DFT results

1. AgGa6Sn (P-1): r²SCAN modulus of rigidity 16.5 GPa, elastic modulus (E) 45.2 GPa, negative ratio of transverse to axial strain 0.37, ρ 6.85 g cm⁻³, bulk modulus 58.6 GPa, universal elastic anisotropy (AU) 2.3
2. ZrS2 (Fd-3m): r²SCAN dE_g/dP -57.4 meV/GPa, calculated band gap volume deformation potential 2.51 eV, calculated derivative of the smallest direct gap with respect to ln V 2.51 eV, bulk modulus 43.8 GPa; vs lab value: ZrS2 (P-3m1): bulk modulus 32.7 GPa (powder, synchrotron XRD without pressure medium)
3. Zr6Ru5Zn (Immm): r²SCAN Zr 4d electron count per atom (filled states) 3.0, centre of gravity of the occupied Zr 4d states with respect to the Fermi energy -2.76 eV, Ru 4d electron count per atom (filled states) 7.4, centre of gravity of the occupied Ru 4d states with respect to the Fermi energy -2.79 eV, Zn 3d electron count per atom (filled states) 9.9, centre of gravity of the occupied Zn 3d states with respect to the Fermi energy -7.66 eV
4. Li2FeF6 (P4_2/mnm): r2SCAN+U shifted to the HSE06 gap calculated excess of the optical onset over the energy gap 0.83 eV, optical absorption edge at 10 μm⁻¹ (direct transitions only) 3.76 eV, absorption coefficient at 589 nm from direct transitions 0.00 per μm, theoretical maximum power conversion efficiency of a 0.5 μm thick solar cell from direct absorption 3.1 %
5. Ti5VRh6 (Immm): r²SCAN average Ti Bader charge 1.46 e, average V Bader charge 0.87 e, average Rh Bader charge -1.36 e
6. IrPt (P4/nmm): r²SCAN Ir 5d electron count per atom (filled states) 7.8, centre of gravity of the occupied Ir 5d states with respect to the Fermi energy -4.00 eV, Pt 5d electron count per atom (filled states) 8.9, centre of gravity of the occupied Pt 5d states with respect to the Fermi energy -3.73 eV
7. Sm2InGe2 (P4/mbm): r²SCAN cell volume per atom 23.9 Å³/atom; vs lab value: volume 23.23 Å³/atom (120 K, diffraction)
8. Hg-1223 (Ba2Ca2Cu3HgO8): r²SCAN C11 217 GPa, C12 99.2 GPa, C13 37.7 GPa, C33 136 GPa, C44 15.6 GPa, C66 83.4 GPa